DFT results

Pd4Ni2Co6Fe3 in #8, ordering with Cm symmetry, 33% of pairs unlike | HSE06 | calculated band gap: 0.00 eV
tantalum phosphide in #109, -0.8% [110] uniaxial strain | LDA | calculated band gap: 0.00 eV; vs measured: unstrained TaP (I41md): band gap 0 eV (metallic, no gap)
Fr2TeCl6 in #225, +1.6% equibiaxial strain in (110) | CAM-B3LYP | calculated band gap: 6.20 eV
AgCu2GaTe4 in I-42m, +2% biaxial strain in the (001) plane | HSE06 | calculated band gap: 0.00 eV